With r2SCAN+rVV10, we obtain for orthorhombic Lu2ScSe4 (Cmmm) a ΔE_f of -2.03 eV per atom.

Calculations on tetragonal Mg2ScO2N (I4/mmm) with r²SCAN yield a theoretical direct band gap of 1.37 eV.

Calculations on tetragonal LuPt2Au (I4/mmm) with r²SCAN yield a ΔE_f of -0.95 eV per atom.

With HSE, we obtain for monoclinic MgGa2Br8 (C2/m) a theoretical direct band gap of 4.25 eV.

With DD-r2SCANH with spin-orbit coupling, we obtain for RbBe2(BO3)F2 (R-3c) a theoretical E_gap of 10.92 eV. When RbBe2(BO3)F2 (R32) is measured, the optical gap is 8.18 eV (UV absorption edge).

Calculations on tetragonal Rh2BeP2 (P42/nmc) with r²SCAN yield a magnetization M of 0.00 μ_B/atom.

Calculations on tetragonal Li4FeSb2 (P4222) with r²SCAN yield a maximum eigenvalue of the hole effective-mass tensor of 1.07 m0, a vertical energy spacing from the valence band edge to the next band below of 0.50 eV, a smallest splitting between the lowest and next conduction bands near the conduction band minimum of 0.08 eV, a smallest energy separation to the next band among states near the valence band maximum of 0.39 eV, an energy separation between the CBM and the opposite-spin conduction band edge of 0.00 eV and a magnitude of the exchange splitting of the valence band edge of 0.00 eV.

Calculations on AuGa2 (Fm-3m) with r²SCAN yield a light transmittance τ_v of a layer of thickness 10 nm under daylight illumination of 16 %, a difference in reflectivity between polarization directions at a wavelength of 633 nm of 0 points and a second-highest principal plasma energy divided by the highest of 1.

With r2SCAN+rVV10, we obtain for rhombohedral Au4Sn5 (R3m) a magnetization M of 0.00 μ_B/atom.

Calculations on tetragonal BaCu2As4 (I4/mmm) with r²SCAN yield a volumetric mass density of 5.92 g cm⁻³, an energy relative to the most stable decomposition products of 75 meV/atom, a cohesive energy of the solid of 3.44 eV per atom and a total DOS at the Fermi energy of 0.26 per eV per atom.

With r²SCAN, we obtain for monoclinic Cs3H(SH)2 (C2) a magnetization M of 0.00 μ_B/atom.

Calculations on tetragonal CsCd4SnAs2 (P4/mmm) with r²SCAN yield a magnetization M of 0.00 μ_B/atom.

With G₀W₀@r2SCAN, we obtain for trigonal CaAs2O6 (P-31m) a theoretical target G0W0 bandgap for the scissors-shifted spectrum of 6.66 eV and a theoretical G₀W₀ gap of 6.66 eV.

With r²SCAN, we obtain for hexagonal SrCO3 (P63mc) a theoretical E_gap of 4.83 eV.

Calculations on monoclinic Y2Nb3Ge4 (P21/c) with r²SCAN yield a ΔE_f of -0.81 eV per atom.

With strained cells' levels (r2SCAN, without spin-orbit coupling), we obtain for Cs2LiBiBr6 (P-3m1) (temperature: 300, bands: hse06, carriers: holes, doping: 19) a hole deformation potential of 0.7 eV.

Calculations on Nd2Mg3O2Br8 (P-3m1) with r²SCAN yield an atomic volume of 26.7 A^3/atom.

Calculations on hexagonal ThIrP (P63/mmc) with r²SCAN yield a magnetization M of 0.00 μ_B/atom.

Calculations on cubic K3SbS4 (I-43m) with HSE06 with spin-orbit coupling yield a theoretical E_gap of 3.36 eV.

Calculations on ScSe (P63/mmc) with r²SCAN yield an electrical resistivity at 300 K of 34.4 μΩ-cm.

Calculations on hexagonal LiCa3Ir2Sn3 (P-62m) with the learned potential PET-MAD, at its own relaxed structure and not DFT's yield an equilibrium volume predicted by a machine-learned interatomic potential of 22.61 A^3/atom, a formation energy ΔE_f with structures relaxed and evaluated by a machine-learned interatomic potential of -0.553 eV per atom and an energy relative to competing phases from a machine-learning potential at its own optimized geometries of 106 meV/atom.

With r²SCAN, we obtain for Ni11P5 (R3) an atomic volume of 11.0 A^3/atom.

With a calculation of effective masses (r2SCAN on HSE06's structure, without spin-orbit coupling), we obtain for rhombohedral InSeBr (R3m) a m_h* along the lightest direction of 0.86 m0, a vertical energy spacing from the valence band edge to the next band below of 0.00 eV, a smallest splitting between the lowest and next conduction bands near the conduction band minimum of 2.82 eV, a smallest energy separation to the next band among states near the valence band maximum of 0.00 eV and a r2SCAN mean effective mass m* of the heavier carrier type of 1.29 m0.

With GGA-PBE, we obtain for LiThB (P-62m) a magnetization M of 0.00 μ_B/atom.